First-principles data

Formula & Space group & System & expt. & Functional & Remark & Result \\
\hline
monoclinic InAl6Sb3As4 & C2/m & - & - & SOGGA & - & V/N 20.6 Å3/atom \\
tetragonal Rb2MgSiS4 & I-42m & - & - & MACE-MPA-0 (machine-learned potential) & - & V/N 26.3 Å3/atom \\
rhombohedral perovskite BiAlO3 & - & - & - & LAK & doubtful: it includes the strain energy of another functional's geometry & E_f -2.28 eV atom⁻¹ \\
trigonal zinc silicon nitride & P3m1 & +1.5% uniaxial strain along [11-20], other dimensions held & - & DFT-PBEsol & without LO-TO splitting & maximum zone-center phonon frequency (no LO-TO splitting) 993 cm⁻¹ \\
tetragonal AcZn2VN4 & I-42m & +2% uniaxial strain along [001] & - & DFT (r2SCAN) & - & a 5.338 angstrom; c lattice constant 7.496 angstrom; ρ 7.226 g/cm^3; mean nearest-neighbour distance 1.979 angstrom; minimum first-shell distance around Zn 2.089 angstrom; distance from zinc to the furthest atom in its first coordination sphere 2.089 angstrom \\
Ta2GaC MAX phase & P6_3/mmc & +2.4% biaxial strain in the (0001) plane & - & DFT (LDA) & - & V/N 14.0 Å3/atom \\
orthorhombic InB6P7 & Imm2 & - & - & hybrid DFT (HSE06) & - & V/N 13.1 Å3/atom \\
orthorhombic Sc2InN3 & Immm & +2% uniaxial strain along [100] & - & PET-OMAD-S (machine-learned potential) & - & strain energy per atom 4.643 meV atom⁻¹; uniaxial stress σ (positive in tension) 6.342 GPa \\
HfV3CN3 & Amm2 & - & - & SevenNet-l3i5 (machine-learned potential) & - & V/N 9.6 Å3/atom \\
AgBS2 & C2/c & - & - & evGW0@PBEsol & - & calculated energy band gap 2.66 eV \\
orthorhombic CsLi2F3 & Immm & on the lattice of RbLi2F3 & - & DD-r²SCANH+SOC & - & calculated energy band gap 11.67 eV \\
monoclinic LuHfPd2 & Pm & - & - & DFT (r2SCAN) & - & ρ 12.08 g/cm^3; mean nearest-neighbour distance 2.764 angstrom; average nearest-neighbor distance around Lu (CN = 7) 2.863 angstrom; average nearest-neighbor distance around Hf (CN = 7) 2.852 angstrom \\
tetragonal Nb3RuMo4 & P4/mmm & - & - & DFT (r2SCAN) & - & V/N 16.2 Å3/atom \\
trigonal Ir2Cd3 & P-3m1 & on the lattice of Ir2In3 & - & DFT (r2SCAN) & - & lowest zone-center optical phonon frequency (negative if imaginary) 75.75 cm⁻¹ \\
triclinic CuHg2AlTeS3 & P1 & - & - & HISS+SOC & - & calculated energy band gap 1.65 eV \\
cubic Ti6PdPt & Pm-3 & - & - & SCAN+rVV10 & - & N(E) within ~0.4 eV of E_F 1.179 states/eV per atom; formation energy referenced to the Pm-3n phases of Ti3Pt and Ti3Pd 2.196 meV atom⁻¹ \\
trigonal CaYNi2As2 & P-3m1 & - & - & DFT (r2SCAN) & - & E_f -1.06 eV atom⁻¹ \\
rhombohedral carbon dioxide & R-3c & - & CO2 (Pa-3): volume = 14.82 Å³/atom (150 K, diffraction) & optPBE-vdW & - & V/N 14.6 Å3/atom \\
trigonal CuAuTe2 & P3m1 & - & - & DFT (r2SCAN) & - & a 4.145 angstrom; c lattice constant 7.291 angstrom; ρ 7.892 g/cm^3; mean nearest-neighbour distance 2.563 angstrom \\
monoclinic GaAl3N4 & C2/m & - & - & PET-OMat-S (machine-learned potential) & - & mean κ_lat (T = 300 K) 18.69 W/(m K); Tr(κ_L)/3 at 300 K with zero isotopic mass variance 18.79 W/(m K) \\
orthorhombic hafnium monosilicide & Pnma & on the lattice of TiSi & - & DFT (LDA) & - & N(E) within ~0.2 eV of E_F 0.195 states/eV per atom \\
Sc2SbS & P-6m2 & - & - & PET-MAD-S 1.6 (machine-learned potential) & without LO-TO splitting & maximum zone-center phonon frequency (no LO-TO splitting) 283 cm⁻¹ \\
trigonal In2GaTe3 & P-3m1 & -2% biaxial strain in the (0001) plane & - & DFT (r2SCAN) & - & electrical resistivity at 300 K 28.7 micro-ohm cm \\
Ti4InGa & C2/m & - & - & DFT (LDA) & - & N(E) within ~0.2 eV of E_F 0.874 states/eV per atom \\